Calculated properties

At the HSE06@PBE level, a 2D sheet of arsenic(III) selenide (As$_{2}$Se$_{3}$) (remark: doubtful: the step to a band edge, which was taken from another method's bands, may not hold here) shows a calculated direct band gap of 1.379 eV.

According to PET-OMAD-S (machine-learned potential), B$_{2}$NP (#160) has a lowest ω$_{opt}$(Γ) (< 0 if imaginary) of 288.5 1/cm.

According to GGA-PBE, Si8C7Ge (Pm) (-1% biaxial strain in the (100) plane) has a density of electronic states g(E) within roughly 0.4 eV on either side of the Fermi level of 0.073 states/eV per atom, a strain-induced change in total energy of 2.889 meV atom⁻¹ and an average in-plane stress (tensile positive) of -3.993 GPa.

According to GGA-PBEsol, CdZn3S2Te2 (Cmm2) (Cmm2 order) has a volume per atom of 24.7 Å^3/atom.

At the GGA-PBEsol level, Fe3SO6 (R3) (at 10 GPa) shows a density of electronic states g(E) within roughly 0.2 eV on either side of the Fermi level of 0.755 states/eV per atom, a spin polarization around the Fermi energy of -49.85 % and a largest local magnetic moment (spin contribution) of 3.424 Bohr magnetons.

At the DFT-LDA level, Ge2SiC (P-6m2) shows a volume per atom of 20.5 Å^3/atom.

At the HSE06@PBE level, BaPbSn$_{2}$O$_{6}$ (#38) ((100) in-plane biaxial strain of -3%) shows a calculated band gap of 3.03 eV.

According to GGA-PBEsol, yttrium orthoscandate (YScO$_{3}$) (#155) has a unit cell dimension a of 5.552 Å, a lattice constant c of 14.48 Å, a ρ$_{calc}$ of 4.686 g/cm^3 and a nearest-neighbor distance averaged over all atoms of 2.144 Å. When YScO3 (perovskite, Pnma) is measured, the density is 4.931 g/cm³ (from unit-cell volume).

At the PET-OMat-S (machine-learned potential) level, TaMoCo$_{4}$Ni$_{2}$ (#38) shows a volume per atom of 11.8 Å^3/atom.

According to GGA-PBEsol, γ-Si3N4 (Fd-3m) has a static dielectric constant κ of 12.4. Measurements on Si3N4 (amorphous) find a static permittivity of 7.5.

According to GGA-PBE, ZrTiSi$_{2}$ (#47) (under an applied pressure of 9 GPa) has a volume per atom of 15.3 Å^3/atom.

According to HSEsol, AlYO$_{3}$ (#156) has a calculated band gap of 4.49 eV.

At the r2SCAN meta-GGA level, lithium hexafluoroarsenate(V) (LiAsF$_{6}$) (#148) shows a lattice constant c of 13.04 Å, a nearest-neighbor distance averaged over all atoms of 1.776 Å, a minimum first-shell coordination distance d$_{min}$ of As of 1.743 Å and a largest As–ligand distance in the first coordination shell of 1.743 Å. In the lab, LiAsF6 (R-3) shows a = 5.016, c = 13.028 Å (powder XRD).

According to PET-MAD-S 1.6 (machine-learned potential), strontium nitride chloride (Sr$_{2}$NCl) (#166) ((0001) in-plane biaxial strain of -3%) (remark: without LO-TO splitting) has a maximum zone-center phonon frequency (no LO-TO splitting) of 415 1/cm.

At the PET-MAD-S 1.6 (machine-learned potential) level, a 2D sheet of HfSSe (under an in-plane biaxial strain of +1%) (remark: without LO-TO splitting) shows a maximum zone-center phonon frequency (no LO-TO splitting) of 298 1/cm.

According to rev-vdW-DF2, PdBrCl (#9) (-2% axial strain in the [100] direction) has a reciprocal of the direction-averaged inverse hole effective mass of 1.720 m_0, a strain-induced change in total energy of 1.067 meV atom⁻¹ and a longitudinal stress in uniaxial tension (+) or compression (−) of -0.581 GPa.

At the r2SCAN meta-GGA level, In$_{3}$GaO$_{6}$ (#146) ((0001) in-plane biaxial strain of +2%) shows a volume per atom of 12.2 Å^3/atom.

According to PET-OMat-S (machine-learned potential), Cu2FeGeS4 (I-42m) has a volume per atom of 18.7 Å^3/atom. When it is measured, the volume is 18.63 Å³/atom (diffraction).

At the GW (G0W0@PBE) level, Mg3ZnO4 (C2/m) (+1.5% biaxial strain in the (001) plane) shows a calculated band gap of 4.89 eV.

According to DFT-LDA, Pb4GeSn3 (P2) (-1% uniaxial strain along [001]) has a volume per atom of 33.4 Å^3/atom.

At the GFN1-xTB (tight binding) level, alpha-elemental tin (#227) (under an applied pressure of 6 GPa) shows a volume per atom of 31.6 Å^3/atom. Experimentally, Sn (Fd-3m) at ambient pressure has a volume of 34.19 Å³/atom (diffraction).

According to GGA-PBE, Ti$_{4}$SiPd (#187) has a ρ$_{calc}$ of 5.673 g/cm^3, a nearest-neighbor distance averaged over all atoms of 2.554 Å, a unit cell dimension a of 4.479 Å, a lattice constant c of 5.493 Å and an average distance from the Ti site to its first coordination shell of 2.859 Å.

According to r2SCAN meta-GGA, Al$_{6}$PAs$_{3}$Sb$_{2}$ (#156) (under an applied pressure of 6 GPa) has a reciprocal of the direction-averaged inverse hole effective mass of 0.296 m_0.

At the CHGNet 0.3.0 (machine-learned potential) level, K2WCuF6 (Fm-3m) shows a volume per atom of 16.3 Å^3/atom.

According to GGA-PBE, Cd$_{2}$ZnS$_{2}$Se (#156) (+3.6% [11$\bar{2}$0] uniaxial strain, lateral dimensions fixed) (remark: without LO-TO splitting) has a maximum zone-center phonon frequency (no LO-TO splitting) of 292 1/cm.

At the GGA-PBE level, octalithium stannate (Li$_{8}$SnO$_{6}$) (#185) shows an electron effective mass of 0.60 m_0.

According to DFT-LDA, Hg$_{6}$S$_{2}$SeTe$_{3}$ (#8) ((001) in-plane biaxial strain of +1%) has a strain-induced change in total energy of 1.053 meV atom⁻¹ and an average in-plane stress (tensile positive) of 0.586 GPa.

At the r2SCAN meta-GGA level, Ti2Cl3Br3 (Pm) (remark: doubtful: it includes the strain energy of another functional's geometry) shows a ΔE$_{f}$ of -1.74 eV/atom.

At the GGA-PBEsol level, Na2IrO3 (C2/m) (+1.2% uniaxial strain along [010]) shows a volume per atom of 11.3 Å^3/atom.

At the GGA-PBE level, CuPt-ordered GaAlAs$_{2}$ (under an applied pressure of 1 GPa) shows a calculated direct band gap of 0.763 eV.

At the PET-OMat-S (machine-learned potential) level, RhAl$_{3}$ (#221) (+2% axial strain in the [111] direction) shows a volume per atom of 14.6 Å^3/atom.

According to GW (G0W0@PBE), tetragonal PbTiO3 (P4mm) (+3.6% uniaxial strain along [001]) has a calculated direct band gap of 4.437 eV.